Computed values

According to PBEsol, tetragonal Al₂GeTe (space group I4̄2d) (4 GPa) has a shear modulus (Hill average) of 28.70 GPa, a Young's modulus (Hill average) of 75.88 GPa, an elastic constant C11 of 94.73 GPa, an elastic constant C12 of 59.27 GPa and an elastic constant C13 of 57.99 GPa. At the MACE-MPA-0+D3(BJ) (machine-learned potential) level, monoclinic Bi₃SbSeTe₅ (space group Pm) (+1% (001) biaxial strain) shows a volume of 32.7 Å³ per atom. At the HSE06 level, rhombohedral MgLa₂ZrO₆ (space group R3̄) (+1.5% (0001) biaxial strain) shows a lattice constant a of 5.825 Å, a lattice constant c of 13.65 Å, a density of 6.078 g/cm³, a mean distance to the nearest neighbour of 2.150 Å, a shortest distance from O to its first shell of neighbours of 2.091 Å and a longest distance from O to its first shell of neighbours of 2.109 Å. At the PBEsol+SOC level, Ti4RuAu (space group P4/mmm) shows a density of states within about 0.2 eV of the Fermi level of 0.653 states/eV per atom. At the r²SCAN level, rhombohedral Ga₇P₂As₂Sb₃ (space group R3m) shows an energy of formation of -0.31 eV per atom. According to PET-OMat-S (machine-learned potential), Ba4Sn2Bi5 (space group P2/m) has an energy of formation of -0.66 eV per atom. According to r²SCAN, tetragonal Ca₂VO₄ (space group I4̄2d) (↑↓↑↓ spin stacking of (001) planes) has a net moment of 0.00 μB per atom. According to rev-vdW-DF2, tetragonal RuCu₂O₅ (space group I4mm) (-1.6% (001) biaxial strain) has a lattice constant a of 5.338 Å, a lattice constant c of 9.276 Å, a density of 3.873 g/cm³, a mean distance to the nearest neighbour of 1.845 Å, a shortest distance from Cu to its first shell of neighbours of 1.909 Å and a longest distance from Cu to its first shell of neighbours of 1.910 Å. At the PBEsol level, orthorhombic Fe₄Cu₃Pt₂ (space group Imm2) (at the lattice parameters of Fe₄Pd₃Pt₂) shows a net moment of 1.34 μB per atom. At the LDA level, BaSrCo4P8 (space group P4/mmm) shows a density of states within about 0.4 eV of the Fermi level of 0.583 states/eV per atom. At the MACE-MPA-0 (machine-learned potential) level, Rb2NaTa3O9 (space group P-3m1) shows a shear modulus (Hill average) of 113.7 GPa, a Young's modulus (Hill average) of 281.5 GPa, an elastic constant C11 of 326.7 GPa, an elastic constant C12 of 98.41 GPa, an elastic constant C13 of 114.1 GPa and an elastic constant C33 of 307.7 GPa. According to HISS+SOC, monoclinic C₆H₁₂N₂O₄Sn (space group C2/c) has a calculated band gap of 5.70 eV. Measurements on ZrN (Fm-3m) find a bulk modulus of 248 GPa. According to PBEsol, B1 zirconium nitride has a bulk modulus of 270 GPa. At the PBEsol+DMFT level, tetragonal Zr₄RuRh (space group P4/mmm) shows a largest lasting moment of a d shell in the paramagnet of 0.077 μB, a largest instantaneous moment of a d shell of 1.475 μB and a mass enhancement of the quasiparticles of 1.042. At the HSE06 level, monoclinic Cd₃Zn₄Te₇ (space group Cm) shows a bulk modulus of 44 GPa. At the PBEsol level, orthorhombic YNiS₃ (space group Pnma) shows a longest distance from Ni to its first shell of neighbours of 2.322 Å. According to PBEsol, tetragonal SnPb₄S₂Te₃ (space group I4mm) (+1.6% (001) biaxial strain) has an energy relative to the unstrained cell of 5.867 meV/atom and a mean in-plane stress, positive in tension of 1.911 GPa. At the vdW-DF level, cubic Ti₃GaC (space group Pm3̄m) (+1.5% (001) biaxial strain) shows a volume of 15.3 Å³ per atom. According to r²SCAN, rhombohedral YGaCl₆ (space group R3̄) has a calculated band gap of 3.45 eV. According to HSE12s, orthorhombic HfZr₆In (space group Amm2) has a density of states within about 0.4 eV of the Fermi level of 0.998 states/eV per atom. At the r²SCAN level, monoclinic IrNiCu₂ (space group C2/m) (+1% (100) biaxial strain) shows a density of states within about 0.2 eV of the Fermi level of 0.946 states/eV per atom, a mean Fermi velocity of 2.928 10⁵ m/s, an energy relative to the unstrained cell of 3.454 meV/atom and a mean in-plane stress, positive in tension of 4.398 GPa. At the r²SCAN level, tetragonal Sc₃Au₂Ga (space group P4/mmm) shows a bulk modulus of 104 GPa. At the r2SCAN+D3(BJ) level, Sb2STe2 (space group P2/m) (-1% uniaxial strain along [010]) shows an onset of strong absorption (10 per μm) of 0.931 eV, a reflectance at 589 nm of 61.22 %, a refractive index at 589 nm of 5.063, an extinction coefficient at 589 nm of 3.933, a refractive index at 193 nm of 1.008 and an extinction coefficient at 193 nm of 1.603. According to HSE06+D3, carbon tetrafluoride phase II has a calculated band gap of 11.80 eV.